When Ag2SrTe2 (I4/mmm) is calculated with DFT-LDA, the average volume per atom is 25.8 Å^3/atom.
When InFe8 (I4/mmm) is calculated with DFT (PBEsol), the average volume per atom is 12.0 Å^3/atom.
When InAuPd4 (C2/m) (at p = 6 GPa) is calculated with HSE06 hybrid DFT, the average volume per atom is 15.5 Å^3/atom.
We ran HSE06 hybrid DFT on AlB2-type vanadium diboride (P6/mmm) and found that its average volume per atom is 7.6 Å^3/atom. Measurements on it find a volume of 7.82 Å³/atom (diffraction).
We ran rVV10 on Zn2Pb3Se5 (R3m) and found that its average volume per atom is 28.6 Å^3/atom.
When PtRh2Ru3 (P3m1) is calculated with r2SCAN meta-GGA, the average volume per atom is 13.9 Å^3/atom.
We ran PET-OMat-S (machine-learned potential) on Cu3Ti (P4/mmm) and found that its average volume per atom is 13.3 Å^3/atom.
We ran PET-OMat-S (machine-learned potential) on cubic perovskite strontium ferrate(IV) (Pm-3m) and found that its average volume per atom is 11.9 Å^3/atom.
We ran WC on SiGe (R-3m) and found that its average volume per atom is 21.7 Å^3/atom.
We ran r2SCAN meta-GGA on C16 NiZr2 (I4/mcm) (ε_[110] = +0.75%, uniaxial) and found that its average volume per atom is 18.3 Å^3/atom. Experimentally, unstrained NiZr2 (I4/mcm) has a volume of 18.32 Å³/atom (diffraction).
When zinc metatitanate (Cmc21) (ε_[010] = +1.5%, uniaxial) is calculated with SevenNet-0+D3(BJ) (machine-learned potential), the average volume per atom is 10.7 Å^3/atom.
When HgZnCd4Se6 (P1) is calculated with DFT (PBEsol), the average volume per atom is 27.2 Å^3/atom.